Computed values

1. cesium indium chromium bromide (Cs2InCrBr6) (space group #225): r2SCAN+rVV10 (remark: not the ground state; doubtful: it includes the strain energy of another functional's geometry) enthalpy of formation -1.61 eV atom⁻¹
2. Pt2Pb3Se3Te2 (space group R-3m): r²SCAN ρ_calc 9.726 g/cm³, mean nearest-neighbour (NN) spacing 2.899 Å, cell parameter a 4.189 Å, unit-cell edge length c 50.70 Å, mean Pt-site bond distance (CN = 6) 2.699 Å
3. TaNb5Mo6 (space group Immm), -3% biaxial strain in the (100) plane: GGA-PBEsol mean atomic volume 15.8 Å³/atom
4. strontium uranium copper sulfide (Sr2UCu2S5) (space group #12), +2% uniaxial strain along [001]: GGA-PBEsol highest spin moment of any atom 1.736 μB, strain energy per atom 2.168 meV atom⁻¹, uniaxial tensile stress (negative in compression) 1.673 GPa
5. Tl2FeSe2 (space group Ibam): r2SCAN+rVV10 (remark: not the ground state) highest spin moment of any atom 3.378 μB
6. LuVPO (space group #51), +2% biaxial strain in the (100) plane: HSE largest Lu–ligand distance in the first coordination shell 2.138 Å, strain perpendicular to the (100) plane -0.996 %
7. Mn2Zr2CSn2 (space group #139): SevenNet-l3i5 (machine-learned potential) (remark: without LO-TO splitting) highest optical phonon frequency at Γ 468 1/cm
8. AgZnSbSe2 (space group P21/m): HSE theoretical bandgap 0.18 eV
9. Na3AlF6 (sodium hexafluoroaluminate) (space group #139): TPSS mean atomic volume 14.7 Å³/atom; vs experiment: Na3AlF6 (P21/c): volume 11.74 Å³/atom (diffraction)
10. Hf3TaSe7Te (space group #156): r2SCAN+rVV10 enthalpy of formation -1.32 eV atom⁻¹
11. C6H16B2Cl4N2 (space group #2), +3% biaxial strain in the (001) plane: HSE06+D3 mean atomic volume 10.4 Å³/atom
12. intermetallic In2CoNiSn2 (space group #160), +1.6% biaxial strain in the (11-20) plane, other dimensions held: PET-MAD-S 1.6 (machine-learned potential) strain energy per atom 6.336 meV atom⁻¹, mean in-plane normal stress in the tension-positive convention 3.173 GPa
13. intermetallic Mg3LaZr2 (space group #123): revTPSS (remark: doubtful: it includes the strain energy of another functional's geometry) enthalpy of formation 0.07 eV atom⁻¹
14. ZnSb4Te7 (space group P-3m1): vdW-DF-cx theoretical bandgap 0.00 eV
15. Sc6TeS4 (space group C2/m): r²SCAN theoretical bandgap 0.00 eV
16. barium strontium lead oxide (BaSrPb4O6) (space group #38), on the lattice of BaSrSn4O6: DSH theoretical direct band gap 2.319 eV
17. C4H5BrN2O (space group P-1), at 3 GPa: HSE06+D3(BJ) theoretical direct band gap 4.711 eV, mh* (harmonic average over directions) 2.073 m0
18. ReCl6 (rhenium hexachloride) (space group #162), +1% biaxial strain in the (0001) plane: rev-vdW-DF2 density of states within about 0.2 eV of the Fermi energy 0.652 states/eV per atom, electron spin polarization in an energy window around EF 61.75 %, highest spin moment of any atom 0.766 μB, strain energy per atom 0.129 meV atom⁻¹, mean in-plane normal stress in the tension-positive convention 0.391 GPa
19. Ga4AlAs2Sb3 (space group #44): PET-OMAD-S (machine-learned potential) compression modulus 55 GPa
20. ordered Zr0.75Ti0.25O2 (space group #215), +1.2% biaxial strain in the (001) plane: HSE06+BSE binding energy of the lowest zero-momentum exciton 0.584 eV, energy of the first bright exciton 4.582 eV, index of refraction n at a wavelength of 589 nm accounting for electron-hole attraction 2.359
21. intermetallic NbPd6Cu (space group #65), Cmmm order: PET-OMat-S (machine-learned potential) isotropic aggregate VS 2.400 km s⁻¹, θD from the mean sound velocity 323.8 K
22. NiCuAl (space group Imma): EAM (force field) compression modulus 115 GPa
23. orthorhombic GeS (space group Pnma): PBE0-1/3 (remark: doubtful) k at 589 nm 0.000
24. Mo3S4 (space group R-3), at 3 GPa: non-SCC DFTB+LJ (tight binding) (remark: doubtful: it relaxed to a cell whose proportions differ from the given one's by over 8%) theoretical direct band gap 0.151 eV
25. intermetallic Nb5Mn (space group #123): TASK density of states within about 0.2 eV of the Fermi energy 0.868 states/eV per atom
26. intermetallic SrIn (space group #166), started as R-3m: GGA-PBEsol mean atomic volume 35.1 Å³/atom
27. C15 NbCo2 (space group #227), +1.5% uniaxial strain along [001]: PET-OMat-S (machine-learned potential) strain energy per atom 2.045 meV atom⁻¹, uniaxial tensile stress (negative in compression) 3.432 GPa
28. aluminum gallium vanadium oxide (AlGaV2O8) (space group #8), on the lattice of AlGaNb2O8: GGA-PBEsol (remark: doubtful) average electron effective mass 2.96 m0
29. calcium iridium bismuth oxide (Ca2IrBiO6) (space group #2), on the lattice of Sr2IrBiO6: LDA net magnetic moment μ 0.00 μB per atom
30. LiTiSe2 (space group R-3m): GGA-PBEsol theoretical bandgap 0.00 eV
31. lead magnesium selenide (Pb2MgSe3) (space group #71): HSE enthalpy of formation -0.83 eV atom⁻¹
32. Mg4WTe3O16 (space group #5): HSE shortest bond length from Te to its first coordination sphere 1.836 Å, largest Te–ligand distance in the first coordination shell 2.021 Å